Computed values

NbMo3S8 [Pmm2] (-2.4% biaxial strain in the (010) plane) was studied in r2SCAN+D3(BJ), where its average volume per atom equals 17.4 Å³ per atom.
TiPt3S6Se2 [P3m1] (-1.2% biaxial strain in the (0001) plane) was studied in GFN1-xTB (tight binding), where its average volume per atom equals 16.9 Å³ per atom.
InGaAlAs3 [Imm2] (-1.5% uniaxial strain along [010]) was studied in DFT-PBE, where its average volume per atom equals 25.3 Å³ per atom.
Within MACE-MPA-0+D3(BJ) (machine-learned potential), 2H-WSe2 [P63/mmc] (+1.6% uniaxial strain along [1-100]) is found to have an average volume per atom of 20.8 Å³ per atom. Experimentally, unstrained WSe2 (P63/mmc) has a volume of 20.15 Å³/atom (diffraction).
Al2Ga2SiO8 [C2/m] (+0.8% uniaxial strain along [100]) was studied in DFT-PBEsol, where its average volume per atom equals 10.0 Å³ per atom.
Within DFT-r2SCAN, ReMoO6 [P6/mmm] is found to have an average volume per atom of 14.6 Å³ per atom.
Within DFT-r2SCAN, GeSn7 [P-43m] is found to have an average volume per atom of 33.7 Å³ per atom.
SnGe4SiN8 [C2/m] (-1.2% biaxial strain in the (010) plane) was studied in DFT-PBE, where its average volume per atom equals 10.3 Å³ per atom.
γ-Li3PO4 was studied in MACE-MPA-0+D3(BJ) (machine-learned potential), where its average volume per atom equals 9.9 Å³ per atom. As measured, it has a volume of 9.93 Å³/atom (diffraction).
Within DFT-PBEsol, CoTi [Pm-3m] is found to have an average volume per atom of 12.7 Å³ per atom.
Within MACE-MPA-0 (machine-learned potential), NaLiNb2O6 [R3] is found to have an average volume per atom of 12.0 Å³ per atom.
CdSn2ZnO4 [P4/nmm] was studied in r2SCAN+D3(BJ), where its average volume per atom equals 15.2 Å³ per atom.